DFT results

Ca2Co2BSi (Immm) was studied in hybrid DFT (HSE06), where its V/N equals 17.6 A^3/atom.
Within SevenNet-l3i5 (machine-learned potential), VRuCoSi3 (R3m) (at 3 GPa) is found to have a lowest optical phonon frequency at Γ (imaginary shown as negative) of 76.36 cm⁻¹.
Within hybrid DFT (HSE06), MgIn2SnN4 (I-42m) (remark: doubtful) is found to have a formation energy per atom of -0.12 eV atom⁻¹.
AgCdPO4 (I-4) was studied in MACE-MPA-0+D3(BJ) (machine-learned potential), where its lowest optical phonon frequency at Γ (imaginary shown as negative) equals 31.89 cm⁻¹.
Experimentally, unstrained Ba2ZrO4 (I4/mmm) has a volume of 17.16 Å³/atom (diffraction). Within DFT (PBEsol), Ruddlesden-Popper Ba2ZrO4 (I4/mmm) (-1% uniaxial strain along [100]) is found to have a V/N of 16.5 A^3/atom.
Within DFT-LDA, AlGa2PAs2 (I-4m2) is found to have a lowest optical phonon frequency at Γ (imaginary shown as negative) of 79.73 cm⁻¹.
Mg2Cd3S3Te2 (R3m) (-1.6% [11-20] uniaxial strain) was studied in hybrid DFT (HSE06), where its average transverse strain equals 0.516 %.
V2MoCr (F-43m) (+1.5% biaxial strain in the (001) plane) was studied in PET-OMat-S (machine-learned potential), where its V/N equals 13.7 A^3/atom.
Within HISS, Al5PBi2Sb2 (R3m) is found to have a calculated energy gap of 0.79 eV.
Within r²SCAN+D3(BJ), MgPt3S8 (R-3m) (remark: without LO-TO splitting) is found to have a top zone-centre optical mode of 355 cm⁻¹.
Na2BrCl (P4/nmm) (4 + 4 superlattice) was studied in hybrid DFT (HSE06), where its calculated energy gap equals 5.59 eV.
WCu (P-1) was studied in r²SCAN+SOC, where its average DOS within approximately ±0.4 eV of the Fermi level equals 0.603 states/eV per atom.